{"formula": "Ga6SbBi5", "sg": "Cm, No. 8", "case": "[010] axis strained uniaxially by -4.5%", "xc": "PBEsol", "mean atomic volume [Å^3/atom]": 30}
{"formula": "Nb", "sg": "Fm-3m", "xc": "WC", "mean atomic volume [Å^3/atom]": 18, "expt.": "Nb (Im-3m): volume = 17.98 Å³/atom (diffraction)"}